Calculated properties

In2SeS in R3m, sheet, 1 layer by HSE06 hybrid DFT (remark: doubtful) → ionization energy 6.7 eV
zinc-blende mercury selenide in No. 216, (110)-oriented surface, 6.6 Å film by PBE+D3(BJ) → ionization energy 5.3 eV [expt.: HgSe (F-43m): ionisation energy 5.8 eV (photoelectric threshold)]
B3 zinc oxide, (110)-oriented surface, 8.2 Å film by DFT (PBE) → ionization energy 6.0 eV [expt.: ZnO (P63mc): ionisation energy 7.82 eV (photoemission threshold)]
α-germanium selenide, isolated sheet, 3 layers by rev-vdW-DF2 → ionization energy 4.7 eV [expt.: GeSe (orthorhombic layered, Pnma): ionisation energy 5.48 eV (XPS)]
ZrHfO4 in No. 13, (001)-oriented surface, 10.6 Å film by HSE06@PBE → ionization energy 7.1 eV
Sb4S3Se3 in No. 26, isolated sheet, 2 layers by r²SCAN+D4 (remark: doubtful) → ionization energy 5.2 eV
clinopyroxene magnesium metagermanate in No. 15, (001)-oriented surface, 10.2 Å film by PBE+D3 → ionization energy 6.3 eV
YZnAsO in No. 129, (100)-oriented surface, 4.0 Å film by DFT-LDA → ionization energy 4.4 eV
copper(I) oxide in No. 224, (111)-oriented surface, 10.0 Å film by HSE06 hybrid DFT → ionization energy 5.7 eV [expt.: ionisation energy 5.78 eV ((111) face, 90 K, 6 eV laser photoemission)]
MgZn4S5 in No. 82, (100)-oriented surface, 4.3 Å film by DFT (PBE) → ionization energy 6.3 eV
pentalithium aluminate in No. 59, (010)-oriented surface, 12.8 Å film by TPSS → ionization energy 4.8 eV
orthorhombic silver sulphate, (001)-oriented surface, 9.2 Å film by DFT-LDA → ionization energy 6.6 eV
Cs2TiCl3Br3 in No. 160, (11-20)-oriented surface, 14.8 Å film by DFT (PBEsol) → ionization energy 6.5 eV
magnesium carbonate in No. 62, (110)-oriented surface, 9.4 Å film by revTPSS → ionization energy 6.6 eV
tetragonal yttrium phosphate, (110)-oriented surface, 9.7 Å film by r2SCAN meta-GGA → ionization energy 7.7 eV
hexagonal germania, (0001)-oriented surface, 13.4 Å film by PBE+D3(BJ) → ionization energy 8.3 eV